W3MoS8 (P-6m2), +1.5% biaxial strain in the (0001) plane / PET-OMAD-S+D3(BJ) (machine-learned potential) / atomic volume: 17 A^3/atom
ordered Sc$_{0.5}$Al$_{0.5}$N (I4$_{1}$/amd, No. 141), at a pressure of 9 GPa / PET-OMat-S (machine-learned potential) / atomic volume: 10 A^3/atom
ordered W$_{0.5}$Mo$_{0.5}$SSe (P-6m2, No. 187), biaxially strained by -3% in the (0001) plane / GFN1-xTB (tight binding) / atomic volume: 17 A^3/atom
SSeW (P-6m2, No. 187), biaxially strained by +2.4% in the (0001) plane / PET-MAD-S 1.6+D3(BJ) (machine-learned potential) / atomic volume: 20 A^3/atom
B$_{6}$N$_{5}$Sb (P-6m2, No. 187) / r2SCAN+D3(BJ) / atomic volume: 12 A^3/atom
monoclinic Mo12Pt2AgAl (P2/m, monoclinic), under biaxial strain of -1% in the (010) plane / EAM (force field) / atomic volume: 16 A^3/atom
BGaNP (P3m1, No. 156) / MACE-MPA-0 (machine-learned potential) / atomic volume: 12 A^3/atom
Se (Pbam) / PBE+D3(BJ) / atomic volume: 22 A^3/atom [experiment: Se (P21/c): volume = 30.13 Å³/atom (diffraction)]
InLiMg$_{6}$O$_{8}$ (P4/mmm, No. 123), biaxially strained by +1.5% in the (110) plane / MACE-MPA-0 (machine-learned potential) / atomic volume: 10 A^3/atom
TaSnPt2Te8 (P2/m) / r2SCAN+D3(BJ) / atomic volume: 28 A^3/atom
AuLa (Cmcm, No. 63) / SevenNet-0 (machine-learned potential) / atomic volume: 28 A^3/atom
MoTi (Cmmm, No. 65) / DFT-PBE / atomic volume: 16 A^3/atom
spinel LiO$_{4}$V$_{2}$ / DFT-r2SCAN / atomic volume: 10 A^3/atom [experiment: volume = 10.00 Å³/atom (295 K, diffraction)]
ZnZrH6 (R-3m), at 5 GPa / DFT-PBEsol / atomic volume: 6 A^3/atom
Al$_{4}$N$_{3}$P (Pm, No. 6), biaxially strained by +1% in the (001) plane / PET-MAD-S 1.6 (machine-learned potential) / atomic volume: 13 A^3/atom
MgO$_{4}$Sn$_{3}$ (Pmm2, No. 25) / PBE+D3(BJ) / atomic volume: 17 A^3/atom
ordered BaZr$_{0.5}$Ti$_{0.5}$O$_{3}$ (P4/mmm, No. 123) / RPBE / atomic volume: 14 A^3/atom
wurtzite AlP (P63mc), +1% biaxial strain in the (0001) plane / DFT-PBE / atomic volume: 21 A^3/atom
W2MoSi6 (C2/m) / DFT-PBE / atomic volume: 14 A^3/atom
LuNi$_{4}$Si$_{4}$Y (C2/m, No. 12) / DFT-PBE / atomic volume: 15 A^3/atom
CSi$_{2}$ (C2/m, No. 12) / MEAM (force field) / atomic volume: 13 A^3/atom
TiAgAl (P3m1) / DFT-r2SCAN / atomic volume: 17 A^3/atom
LiO$_{6}$ReSr$_{2}$ (P4/mmm, No. 123), P4/mmm-ordered, unlike-pair fraction 67% / DFT-r2SCAN / atomic volume: 12 A^3/atom
LiNa$_{5}$S$_{6}$ (Amm2, No. 38), biaxially strained by -2.25% in the (001) plane / DFT-PBE / atomic volume: 21 A^3/atom
Ni4TiGeO8 (F-43m) / DFT-PBEsol (remark: not the ground state) / atomic volume: 10 A^3/atom
MoReSSe$_{3}$ (P3m1, No. 156) / DFT (LDA) / atomic volume: 18 A^3/atom
ordered AlP$_{0.25}$Sb$_{0.75}$ (Pmm2, No. 25) / PBE+D3 / atomic volume: 27 A^3/atom
In$_{4}$N$_{8}$Sc$_{3}$Y (P3m1, No. 156), biaxially strained by -3% in the (11-20) plane / DFT-r2SCAN / atomic volume: 15 A^3/atom
C$_{3}$PbSi$_{2}$ (P3m1, No. 156) / PW91 / atomic volume: 13 A^3/atom
Gd$_{2}$O$_{3}$ (P6/mmm, No. 191) / rigid-ion Morse (force field) / atomic volume: 20 A^3/atom [experiment: Gd2O3 (Ia-3): volume = 15.80 Å³/atom (293 K, diffraction)]
N$_{3}$Sc$_{2}$Y (C2/m, No. 12) / DFT-PBE / atomic volume: 13 A^3/atom
AlBN2 (R3m), at 5 GPa / rev-vdW-DF2 / atomic volume: 8 A^3/atom